Simulation summary

Calculations on Eu2OSe (space group R-3m) with SevenNet-0 (machine-learned potential) yield a volume of 22.3 Å³ per atom.

Calculations on Nb$_2$CN (space group R$\bar{3}$m, #166) with PET-OMat-S (machine-learned potential) yield a volume of 11.3 Å³ per atom.

Calculations on TiNbSi$_4$ (space group F222, #22) (+1.5% uniaxial strain along [001]) with SevenNet-l3i5 (machine-learned potential) yield a volume of 14.6 Å³ per atom.

Calculations on Cd5ZnS6 (space group P3m1) (+0.5% biaxial strain in the (0001) plane) with DFT-PBEsol yield a volume of 23.9 Å³ per atom.

Calculations on B$_3$Sb$_2$As (space group Imm2, #44) (+1.5% biaxial strain in the (001) plane) with DFT (LDA) yield a volume of 16.3 Å³ per atom.

With DFT (LDA), we obtain for zinc-blende GaAs (space group F-43m) (-0.8% uniaxial strain along [110]) a volume of 22.1 Å³ per atom. Measurements on unstrained GaAs (F-43m) find a volume of 22.59 Å³/atom (diffraction).

With DFT-PBEsol, we obtain for Ga$_3$AlAs$_4$ (space group R3m, #160) (+1.5% uniaxial strain along [1-100]) a volume of 22.9 Å³ per atom.

With DFT (LDA), we obtain for Y3InN4 (space group R-3m) a volume of 13.5 Å³ per atom.

Calculations on cristobalite-type BPO$_4$ with DFT-PBEsol yield a volume of 10.7 Å³ per atom. In the lab, BPO4 (I-4) shows a volume of 10.38 Å³/atom (diffraction).

With PET-OMat-S (machine-learned potential), we obtain for VRe$_3$ (space group Cmmm, #65) a volume of 14.7 Å³ per atom.

Calculations on CaCu5-type LaCo$_5$ (space group P6/mmm, #191) with DFT-PBEsol yield a volume of 13.9 Å³ per atom. Measurements on it find a volume of 14.96 Å³/atom (diffraction).

With SevenNet-l3i5 (machine-learned potential), we obtain for Mg2SnPCl3 (space group P4/mmm) a volume of 22.8 Å³ per atom.

Calculations on NbTiV$_2$O$_8$ (space group Imm2, #44) with MACE-MPA-0 (machine-learned potential) yield a volume of 11.1 Å³ per atom.

With rSCAN, we obtain for fcc Au a volume of 17.6 Å³ per atom. As measured, it has a volume of 16.88 Å³/atom (293 K, diffraction).

Calculations on HfTiMo$_2$ (space group P2/m, #10) (at 6 GPa) with DFT-r2SCAN yield a volume of 16.5 Å³ per atom.

Calculations on AlBN2 (space group R3m) (-1% biaxial strain in the (0001) plane) with DFT (LDA) yield a volume of 7.9 Å³ per atom.